First-principles data

Task: estimate the PET-MAD-S 1.6 (machine-learned potential) result for Mo2ZnO4 (Fd-3m).
Answer: V/N 11.1 Å³/atom

Task: estimate the GGA-PBEsol result for Hf2Co6B (Fm-3m).
Answer: V/N 11.4 Å³/atom

Q: What does r²SCAN give for Sc2CoGa (P4/mmm)?
A: The V/N is 17.3 Å³/atom.

Q: What does PET-OMat-S (machine-learned potential) give for MnCo2Al (P4/mmm)?
A: The V/N is 11.5 Å³/atom.

Q: What does GGA-PBEsol give for Al4CO4 (Cmc21) (-1% uniaxial strain along [100])?
A: The V/N is 12.5 Å³/atom.
Experiment gives unstrained Al4CO4 (Cmc21) a volume of 12.46 Å³/atom (diffraction).

Q: What does SevenNet-0 (machine-learned potential) give for InAl4P2As3 (I-4m2)?
A: The V/N is 23.4 Å³/atom.

Task: estimate the r²SCAN result for V2AlC (R-3m).
Answer: V/N 12.1 Å³/atom

Q: What does LDA give for Na2MgGeS4 (I-42m)?
A: The V/N is 19.2 Å³/atom.

Task: estimate the PBEsol+D3(BJ) result for CdHgSeTe (R3m).
Answer: V/N 30.3 Å³/atom

Task: estimate the rev-vdW-DF2 result for CO (Pnma) (at 0.5 GPa).
Answer: V/N 18.7 Å³/atom

Task: estimate the HSE result for CdSnP2 chalcopyrite (-3% biaxial strain in the (001) plane).
Answer: V/N 24.8 Å³/atom

Task: estimate the GGA-PBEsol result for W2Ru3Ni (Cm).
Answer: V/N 13.8 Å³/atom

Q: What does r²SCAN give for Ta3MoN2 (P3m1) (+1.5% biaxial strain in the (0001) plane)?
A: The V/N is 13.2 Å³/atom.

Q: What does LDA give for Cs2HgF6 (Fm-3m)?
A: The V/N is 18.4 Å³/atom.

Task: estimate the HSE result for Sn6NO (R-3).
Answer: V/N 21.5 Å³/atom

Task: estimate the MACE-MPA-0 (machine-learned potential) result for Mn2Co3In (P-3m1).
Answer: V/N 13.0 Å³/atom

Q: What does GGA-PBEsol give for Nb2Co3Al3 (P4mm)?
A: The V/N is 13.5 Å³/atom.

Q: What does PET-OMAD-S (machine-learned potential) give for Pt3Ag7 (C2/m) (-0.75% biaxial strain in the (001) plane)?
A: The V/N is 15.9 Å³/atom.

Task: estimate the r²SCAN result for δ-AuSn (-0.75% uniaxial strain along [0001]).
Answer: V/N 22.9 Å³/atom
In the lab, unstrained AuSn (P63/mmc) shows a volume of 22.35 Å³/atom (diffraction).

Task: estimate the BEEF-vdW result for Mg5Y (P6/mmm).
Answer: V/N 25.1 Å³/atom

Q: What does r²SCAN give for InGa3AsSb3 (Amm2)?
A: The V/N is 28.8 Å³/atom.

Q: What does OFR2 give for W2N (P-31m)?
A: The V/N is 12.2 Å³/atom.

Q: What does r²SCAN give for Nb2MnAu9 (P4/mmm) (remark: doubtful)?
A: The V/N is 17.8 Å³/atom.

Q: What does MS1 give for Ti2Sb (P6_3/mmc)?
A: The V/N is 18.1 Å³/atom.